{"compound": "MoO2", "space_group": "Fd-3m", "method": "DFT-r2SCAN", "V/N [Å³ per atom]": 11.5, "experimental value": "MoO2 (P21/c): volume = 10.96 Å³/atom (diffraction)"}
{"compound": "rhombohedral ordered Sn0.125Ge0.875", "space_group": "R3m, no. 160", "system": "neutral vacant Ge site (Va_Ge) (site 1 of 7), 32-atom supercell", "method": "DFT-PBEsol", "mean density of states in a window of roughly ±0.4 eV centred on EF [states/eV per atom]": 0.209}
{"compound": "orthorhombic ordered TlGaSeTe0.5S0.5", "space_group": "Fmm2, no. 42", "method": "DFT-PBE", "frequency of the highest optical mode at Γ in the computed cell [1/cm]": 304.5}
{"compound": "orthorhombic FeNiB(010) slab", "space_group": "Ima2, no. 46", "system": "7.5 Å thick layer", "method": "DFT-PBEsol", "mean density of states in a window of roughly ±0.2 eV centred on EF [states/eV per atom]": 0.765, "electron spin polarization in an energy window around EF [%]": -55.97, "largest local spin magnetic moment μ_spin [μB]": 2.480}
{"compound": "Fe4HfMnO8", "space_group": "F-43m", "method": "MACE-MPA-0 (machine-learned potential)", "remark": "not the ground state", "frequency of the highest optical mode at Γ in the computed cell [1/cm]": 684.7}
{"compound": "Ti3MoN2", "space_group": "Imm2", "method": "SevenNet-l3i5 (machine-learned potential)", "bulk modulus B0 [GPa]": 203}
{"compound": "In2SeS", "space_group": "P3m1", "method": "PBE+D3(BJ)", "calculated minimum vertical band gap [eV]": 0.531}
{"compound": "BaHfO2", "space_group": "R3m", "system": "(11-20) surface, 7.3 Å film", "method": "SevenNet-0 (machine-learned potential)", "surface formation energy [J m-2]": -0.06}
{"compound": "AlCu", "space_group": "R-3m", "system": "Ir substituting for Al, 1 in 16", "method": "MACE-MPA-0 (machine-learned potential)", "substitution energy [eV]": -1.22}
{"compound": "ilmenite-type MgGeO3(10-11) slab", "space_group": "R-3, no. 148", "system": "8.2 Å thick layer", "method": "DFT-r2SCAN", "electron affinity χ [eV]": 3.26}
{"compound": "Ta2NbAl9", "space_group": "C2/m", "method": "DFT (LDA)", "lattice parameter along the a axis [Å]": 13.69, "b-axis length [Å]": 5.376, "cell parameter along the c axis [Å]": 5.020}
{"compound": "trigonal TaTi3Se8", "space_group": "P-3m1, no. 164", "system": "neutral vacant Ti site (Va_Ti) (site 1 of 2), 36-site supercell, all Δμ = 0 relative to the elemental phases", "method": "MACE-MPA-0 (machine-learned potential)", "remark": "doubtful: it includes the strain energy of another functional's geometry", "defect formation enthalpy ΔHf [eV]": 5.15}
{"compound": "MgTa2O6", "space_group": "P42/mnm", "system": "(001) surface, 13.8 Å film", "method": "DFT-PBE", "electron affinity χ [eV]": 4.61}
{"compound": "trigonal InAl2AsSb2", "space_group": "P3m1, no. 156", "method": "DFT-PBE", "V/N [Å³ per atom]": 29.9}
{"compound": "cubic NiAs2", "space_group": "Fm-3m, no. 225", "method": "PET-OMat-S (machine-learned potential)", "polycrystalline P-wave velocity [km/s]": 4.890, "vt (polycrystal) [km/s]": 2.177, "θD from elastic constants [K]": 284.6}
{"compound": "rhombohedral InAlO3", "space_group": "R3c, no. 161", "method": "DFT-PBEsol", "low-frequency dielectric constant": 13.4}